DFT results

| crystal | space group | case | method | average volume per atom [Å³/atom] | experimental value |
|---|---|---|---|---|---|
| tantalum bromide Ta2Br | C2/m, #12 | - | r²SCAN | 19.4 | - |
| C14 HfFe2 | - | P = 5 GPa | GGA-PBE | 13.7 | - |
| Mg3Zn5O8 | Pm | - | PET-OMat-S (machine-learned potential) | 12.3 | - |
| chalcopyrite AgGaS2 | I-42d | - | PET-OMAD-S (machine-learned potential) | 21.0 | volume 21.15 Å³/atom (diffraction) |
| B20 OsSi | - | - | LAK | 13.7 | volume 13.22 Å³/atom (diffraction) |
| indium selenide InSe | P63/mmc, #194 | - | PBE+D3(BJ) | 25.1 | - |
| Ag2MgC2O6 | R-3, #148 | - | GGA-PBEsol | 10.9 | - |
| barium antimonide BaSb2 | P6/mmm, #191 | - | TPSS | 36.1 | BaSb2 (P21/m): volume 35.13 Å³/atom (diffraction) |
| Cu6Sn5 intermetallic | C2/c, #15 | (001)-plane biaxial strain: +3% | LDA | 17.4 | unstrained Cu6Sn5 (C2/c): volume 17.78 Å³/atom (diffraction) |
| LaIn3 intermetallic | Pm-3m, #221 | - | r²SCAN | 27.1 | - |
| α-Co | - | - | LDA | 10.0 | volume 11.07 Å³/atom (diffraction) |
| TaSF2 | P4/mmm | -1% biaxial strain in the (001) plane | LDA | 18.3 | - |
| Sn2GeSeTe2 | P-3m1 | -1.5% biaxial strain in the (10-10) plane | AM05 | 27.3 | - |
| HfPtSi | F-43m | - | GGA-PBEsol | 18.3 | HfPtSi (Pnma): volume 15.91 Å³/atom (diffraction) |
| Li4SbVO6 | C2/c, #15 | - | PBE+U | 9.7 | - |
| yttrium scandium aluminum nitride Y3Sc2AlN6 | P3m1, #156 | - | PET-OMat-S (machine-learned potential) | 12.6 | - |
| SrCu2N2 | P2/m | - | GGA-PBE | 14.3 | - |
| tantalum niobium antimonide TaNb5Sb6 | Cm, #8 | - | PET-MAD-S 1.6 (machine-learned potential) | 21.4 | - |
| rubidium manganese telluride RbMnTe2 | I-4m2, #119 | - | PET-OMat-S (machine-learned potential) | 35.3 | - |
| strontium nickel cobalt oxide Sr2NiCoO6 | P4/mmm, #123 | - | PET-OMat-S (machine-learned potential) | 11.7 | - |
| AlB2-type CaGa2 | - | - | r²SCAN | 22.8 | - |
| TaWMo2Si8 | Cmm2 | at 3 GPa | GGA-PBEsol | 13.4 | - |
| calcium lanthanum titanium oxide CaLaTi2O6 | Fm-3m, #225 | P = 4.5 GPa | PBE+U+SOC | 11.8 | - |
| titanium nickel silicide TiNiSi2 | P4/mmm, #123 | - | r²SCAN | 12.5 | - |